| Crystal | Space group | Case | experimental value | Theory | Result |
|---|---|---|---|---|---|
| Ti$_2$SiGe | Pmmm | +1% biaxial strain in the (001) plane | - | GGA-PBE | lattice constant a 3.702 Å; lattice constant b 3.829 Å; lattice constant c 4.388 Å; density 5.243 g/cm³; mean distance to the nearest neighbour 2.663 Å; shortest distance from Ti to its first shell of neighbours 2.663 Å |
| CaMn$_2$As$_2$ | P$\bar{3}$m1 | - | a = 4.238, c = 7.033 Å (trigonal CaAl2Si2-type, 300 K, hexagonal setting, powder XRD Rietveld) | GGA-PBE | lattice constant a 4.159 Å; lattice constant c 6.963 Å; density 4.773 g/cm³; mean distance to the nearest neighbour 2.556 Å; shortest distance from Ca to its first shell of neighbours 3.022 Å; longest distance from Ca to its first shell of neighbours 3.022 Å |
| GaAl$_3$N$_4$ | Cm | -1% biaxial strain in the (001) plane | - | GGA-PBEsol | lattice constant a 11.33 Å; lattice constant b 3.099 Å; lattice constant c 5.433 Å; density 4.066 g/cm³; mean distance to the nearest neighbour 1.889 Å; shortest distance from Ga to its first shell of neighbours 1.925 Å |
| zinc tin trioxide | P2/c | - | - | GGA-PBE | lattice constant a 7.973 Å; lattice constant b 5.298 Å; lattice constant c 5.537 Å; density 6.592 g/cm³; mean distance to the nearest neighbour 2.023 Å; β of the conventional cell 91.02 ° |
| Cs$_2$Ge$_2$Br$_3$I$_3$ | Cm | - | - | GGA-PBEsol | lattice constant a 8.133 Å; lattice constant b 8.079 Å; lattice constant c 11.41 Å; density 4.569 g/cm³; mean distance to the nearest neighbour 2.926 Å; β of the conventional cell 90.60 ° |
| Bi$_4$Se$_3$Te$_3$ | Pm | +0.5% biaxial strain in the (001) plane | - | PBE+D3(BJ) | lattice constant a 11.87 Å; lattice constant b 4.252 Å; lattice constant c 12.15 Å; density 7.884 g/cm³; mean distance to the nearest neighbour 2.891 Å; shortest distance from Te to its first shell of neighbours 2.950 Å |
| α-trizinc diphosphide | P4$_2$/nmc | +0.8% biaxial strain in the (001) plane | unstrained Zn3P2 (D5_9, P42/nmc): a = 8.089, c = 11.407 Å; unstrained Zn3P2 (P42/nmc): density 4.55 g/cm³ (288 to 298 K) | GGA-PBE | lattice constant a 8.190 Å; lattice constant c 11.34 Å; density 4.507 g/cm³; mean distance to the nearest neighbour 2.372 Å; shortest distance from Zn to its first shell of neighbours 2.343 Å; longest distance from Zn to its first shell of neighbours 2.632 Å |
| SnPb3 | P3m1 | at 1 GPa | - | LDA | lattice constant a 4.682 Å; lattice constant c 7.743 Å; density 8.363 g/cm³; mean distance to the nearest neighbour 2.866 Å; shortest distance from Pb to its first shell of neighbours 2.856 Å; longest distance from Pb to its first shell of neighbours 2.921 Å |
| MgCd$_3$Zn$_4$O$_8$ | P3m1 | +2% biaxial strain in the (0001) plane | - | GGA-PBEsol | lattice constant a 6.853 Å; lattice constant c 5.362 Å; density 5.718 g/cm³; mean distance to the nearest neighbour 2.013 Å; shortest distance from Zn to its first shell of neighbours 1.959 Å; longest distance from Zn to its first shell of neighbours 2.054 Å |
| TaWCSi | R3m | -1% biaxial strain in the (0001) plane | - | GGA-PBE | lattice constant a 3.076 Å; lattice constant c 19.87 Å; density 12.39 g/cm³; mean distance to the nearest neighbour 2.279 Å; shortest distance from C to its first shell of neighbours 2.108 Å; longest distance from C to its first shell of neighbours 2.174 Å |
| In$_4$Al$_2$As$_3$Sb$_3$ | P3m1 | -0.8% uniaxial strain along [11-20] | - | GGA-PBEsol | lattice constant a 4.380 Å; lattice constant c 21.44 Å; density 5.172 g/cm³; mean distance to the nearest neighbour 2.628 Å; shortest distance from Sb to its first shell of neighbours 2.662 Å; longest distance from Sb to its first shell of neighbours 2.832 Å |
| Na$_3$Cr$_2$CoO$_6$ | C2/m | - | - | PBE+U | lattice constant a 13.76 Å; lattice constant b 2.989 Å; lattice constant c 6.373 Å; β of the conventional cell 108.3 ° |